Calculated properties

Q: What does r²SCAN give for Rh₅Nb (space group Cmmm)?
A: The formation energy is -0.4 eV/atom.

Q: What does r²SCAN give for BaSrYSbO6 (space group F-43m)?
A: The formation energy is -2.9 eV/atom.

Q: What does r2SCAN+rVV10 give for skutterudite Ge₃Ir₂S₃?
A: The formation energy is -0.6 eV/atom.

Task: estimate the r2SCAN+U result for FeAs₂O₆ (space group P3̄1m).
Answer: formation energy -1.5 eV/atom

Task: estimate the HSE result for half-Heusler ZrPdGe (space group F-43m).
Answer: formation energy -0.9 eV/atom

Task: estimate the r²SCAN result for CrB-type YGe.
Answer: formation energy -1.0 eV/atom

Q: What does r2SCAN+U give for Tl₄Ni₇P₆O₂₄ (space group Cm)?
A: The formation energy is -1.9 eV/atom.

Task: estimate the r²SCAN result for SnBeAg₂Se₄ (space group I4̄).
Answer: formation energy -0.5 eV/atom

Task: estimate the r2SCANh result for pyrochlore Zr₂La₂O₇.
Answer: formation energy -3.8 eV/atom
In the lab, it shows a formation enthalpy of -4102 kJ/mol (powder, 298 K, high-temperature oxide melt drop solution calorimetry).

Q: What does r²SCAN give for Mo₃V (space group Fm3̄m)?
A: The formation energy is -0.1 eV/atom.

Q: What does r²SCAN give for ilmenite-type CuVO3 (space group R-3)?
A: The formation energy is -1.9 eV/atom.

Task: estimate the r²SCAN result for CaSr₃O₄ (space group Pm3̄m).
Answer: formation energy -3.0 eV/atom